Ti3MoC4 in R-3m
functional: r²SCAN-L
formation energy: -0.8 eV/atom

alpha-quartz SiO2 in P3221, #154, at 4.5 GPa
functional: M06-SX
computed smallest direct gap: 8.907 eV
lab value: SiO2 (P42/mnm) at ambient pressure: optical gap 8.75 eV (single crystal, 290 K, optical absorption threshold)

FeNi4 in Immm, +1.5% biaxial strain in the (100) plane
functional: r²SCAN
net magnetic moment: 1.2 μB/atom
lab value: unstrained Fe0.2Ni0.8 (alloy, Fm-3m): saturation moment per atom 1.04 μB

Te2AsPSe in C2/m
functional: r²SCAN+D3(BJ)
highest zone-centre vibration of the computed cell: 291.3 cm⁻¹